compound & space group & case & method & remark & result & experiment \\
\hline
ordered CuCl$_{0.5}$I$_{0.5}$ & R$\bar{3}$m & - & GFN1-xTB (tight binding) & - & elastic constant C$_{33}$ 97.65 GPa; elastic constant C$_{44}$ 25.02 GPa; ν$_{VRH}$ 0.350; polycrystalline longitudinal elastic wave velocity v$_l$ 4.265 km s⁻¹; polycrystalline transverse sound velocity 2.050 km s⁻¹; θ$_D$ from elastic constants 250.6 K & - \\
GaAlP2 & P3m1 & at 6 GPa & PBEsol & without LO-TO splitting & maximum zone-center phonon frequency (no LO-TO splitting) 478 1/cm & - \\
MgO$_3$Zn$_2$ & P$\bar{3}$m1 & +3% biaxial strain in the (0001) plane & PBE+D3(BJ) & - & E$_{strain}$ 16.76 meV per atom; mean in-plane stress (negative in compression) 8.902 GPa & - \\
cubic lead titanate & - & - & GW (G0W0@PBE) & - & calculated band gap E$_g$ 2.8 eV & - \\
ordered Hg$_{0.5}$Cd$_{0.5}$ & R$\bar{3}$m & - & PBE & - & average volume per atom 25 Å3/atom & - \\
AgTa & Cmmm & - & r2SCAN & - & E$_f$ 0.4 eV per atom & - \\
Cr3PtSeTe3 & P3m1 & - & PBEsol & - & E$_f$ 0.0 eV per atom & - \\
GaIn$_2$P$_3$ & P3m1 & +1.5% uniaxial strain along [0001] & LDA & - & reciprocal of the direction-averaged inverse hole effective mass 0.127 m₀ & - \\
CaCu5-type Co$_5$La & - & at 9 GPa & MACE-MPA-0 (machine-learned potential) & - & average volume per atom 14 Å3/atom & Co5La (P6/mmm) at ambient pressure: volume = 14.96 Å³/atom (diffraction) \\
C$_4$HfSi$_3$ & P3m1 & - & PBEsol & - & unit-cell parameter a 3.186 Å; length of lattice vector c 10.57 Å; density ρ 5.551 g/cm³; average nearest-neighbor distance ⟨d$_{NN}$⟩ 1.919 Å & - \\
HfTaCSi & R3m & - & PBEsol & - & N(E) within ~0.2 eV of E$_F$ 0.567 states/eV per atom; mean Fermi velocity ⟨v$_F$⟩ 4.386 10⁵ m/s & - \\
ordered InAl$_{0.5}$Ga$_{0.5}$S$_3$ & R3 & - & PBE+D3(BJ) & - & electron effective mass m* 0.10 m₀ & - \\
C$_4$Ge$_2$Pb$_5$Sn & P3m1 & at 1 GPa & PBEsol & - & unit-cell parameter a 3.628 Å; length of lattice vector c 22.14 Å; density ρ 8.870 g/cm³; average nearest-neighbor distance ⟨d$_{NN}$⟩ 2.395 Å; smallest first-neighbour distance of germanium 2.784 Å; maximum first-shell Ge–neighbour separation r$_{max}$ 3.054 Å & - \\
In$_2$S$_5$Zn$_2$ & - & nanosheet, +1% biaxial strain in its plane & PET-OMat-S (machine-learned potential) & - & E$_{strain}$ 1.428 meV per atom; mean in-plane stress (σ$_{xx}$ + σ$_{yy}$)/2 (negative in compression) 1.516 N/m & - \\
C$_4$Ti$_2$WZr & R$\bar{3}$m & +3% biaxial strain in the (0001) plane & r2SCAN & - & N(E) within ~0.2 eV of E$_F$ 0.287 states/eV per atom; E$_{strain}$ 33.39 meV per atom; mean in-plane stress (negative in compression) 15.94 GPa & - \\
hexagonal diamond silicon & P6$_3$/mmc & - & PBEsol & - & unit-cell parameter a 3.830 Å; length of lattice vector c 6.330 Å; density ρ 2.319 g/cm³; average nearest-neighbor distance ⟨d$_{NN}$⟩ 2.351 Å & a = 3.8, c = 6.28 Å (Si(IV), hexagonal hP4, 293 K, metastable phase); Si (diamond type, Fd-3m): density = 2.33 g/cm³ \\